DFT results

Crystal, Symmetry, System, Functional, Remark, Result, experiment
Ca₄NAsTe, No. 63, "P_As, site fraction 1/4", hybrid DFT (HSE06), -, ΔE_sub 0.33 eV, -
MoCo₂Al, No. 123, "V_Mo×, relative to the pure elements, supercell of 32 atoms", r²SCAN+rVV10, -, E_f 3.46 eV, -
Ti5In2Sn, I4/mmm, -, DFT (PBEsol), without LO-TO splitting, maximum zone-center phonon frequency (no LO-TO splitting) 248 cm⁻¹, -
Hf₃TiIr₁₂, No. 123, "V_Hf× (site 1 of 2), 32-site supercell", DFT (PBEsol), -, density of states within about 0.4 eV of the Fermi energy 0.815 states/eV per atom, -
Mg₃Ir₂RhIn₃, No. 189, "(10-10) surface plane, slab thickness = 6.6 Å", DFT (r2SCAN), -, density of states within about 0.2 eV of the Fermi energy 0.391 states/eV per atom, -
α-PbO2-type germanium oxide, No. 60, -, MACE-MPA-0 (machine-learned potential), -, bulk elastic modulus 212 GPa, "bulk modulus 256 GPa (powder, diamond-anvil X-ray diffraction)"
Al₂BP₂As, No. 156, "(11-20) surface plane, slab thickness = 3.7 Å", DFT-LDA, -, VBM depth below vacuum 5.80 eV, -
Sc₃SiC, No. 221, "As_Si, site fraction 1/7", GAM, doubtful: it includes the strain energy of another functional's geometry, ΔE_sub -0.23 eV, -
CuSbTe, Pnma, -, DFT (PBEsol), -, lowest q = 0 optical phonon frequency ν_opt (minus sign if imaginary) 29.53 cm⁻¹, -
Mo₃Zn, No. 223, "Cd_Zn, site fraction 1/8", DFT-LDA, -, density of states within about 0.4 eV of the Fermi energy 0.701 states/eV per atom, -
MgAg2Cu, Fm-3m, "(110) surface, 8.9 Å film", DFT (r2SCAN), "doubtful: the k-mesh, or the interpolation on it, may be too coarse", work function φ 4.12 eV, -
Ir₃Zn, No. 187, "(11-20) surface plane, slab thickness = 8.2 Å", hybrid DFT (HSE06), -, density of states within about 0.2 eV of the Fermi energy 0.508 states/eV per atom, -
Mg₂Rh₂Si, No. 127, "Mg_Si×, 40-site supercell", DFT (PBEsol), -, density of states within about 0.4 eV of the Fermi energy 0.366 states/eV per atom, -
Zr₄NbPd₃, No. 123, "(1 1 0) surface plane, slab thickness = 4.8 Å", DFT (r2SCAN), -, γ_surf 1.61 J/m², -
Ti₆Mo₃WRh₂, No. 107, -, DFT (PBEsol), -, formation energy from the elements -0.34 eV atom⁻¹, -
YAlCO, No. 186, "(11-20) surface plane, slab thickness = 6.9 Å", DFT (r2SCAN), -, γ_surf 1.71 J/m², -